| compound | symmetry | case | experiment | theory | mean atomic volume [Å³/atom] |
|---|---|---|---|---|---|
| AgPbCrF6 | P-31c | - | - | PBE+U | 16.5 |
| K2NiF4-type Sr2SnO4 | I4/mmm, no. 139 | (001)-plane biaxial strain: -1.5% | - | PET-MAD-S 1.6 (machine-learned potential) | 14.6 |
| Ti5V3Si8 | Cmmm | +3% uniaxial strain along [001] | - | r²SCAN | 13.9 |
| MnFe2PtNi12 | R-3m, no. 166 | - | - | GGA-PBEsol | 11.0 |
| 24R-SiC | - | (0001)-plane biaxial strain: +3% | unstrained SiC (24-layer polytype, R3m): volume 10.37 Å³/atom (diffraction) | GGA-PBEsol | 10.9 |
| Na2O | Pn-3m, no. 224 | - | Na2O (Fm-3m): volume 14.25 Å³/atom (diffraction) | DFT-LDA | 19.8 |
| Sb2PCl | P3m1, no. 156 | at 6 GPa | - | PET-OMat-S (machine-learned potential) | 23.2 |
| Cs3MgCl5 | I4/mcm, no. 140 | - | - | GGA-PBEsol | 34.0 |
| Hf3TiS8 | P2/m | -0.75% biaxial strain in the (001) plane | - | PBE+D3(BJ) | 20.4 |
| Ba2HfPbO6 | P4/mmm | - | - | MACE-MPA-0 (machine-learned potential) | 15.6 |
| Zn2SnO4 | Pbam | -0.5% biaxial strain in the (001) plane | - | GGA-PBE | 12.0 |
| HfFe6Al6 | Immm, no. 71 | - | - | GGA-PBE | 13.6 |
| HfTa3C2N2 | P3m1, no. 156 | -1.6% uniaxial strain parallel to [0001] | - | SevenNet-l3i5 (machine-learned potential) | 11.6 |
| SrZnSn2O6 | R3, no. 146 | - | - | GGA-PBEsol | 12.8 |
| Nb3Sb | Pm-3n | -3.6% biaxial strain in the (001) plane | unstrained Nb3Sb (Pm-3n): volume 18.19 Å³/atom (diffraction) | CHGNet 0.3.0 (machine-learned potential) | 18.2 |
| As3Sb | Pm, no. 6 | - | - | DFT-LDA | 22.9 |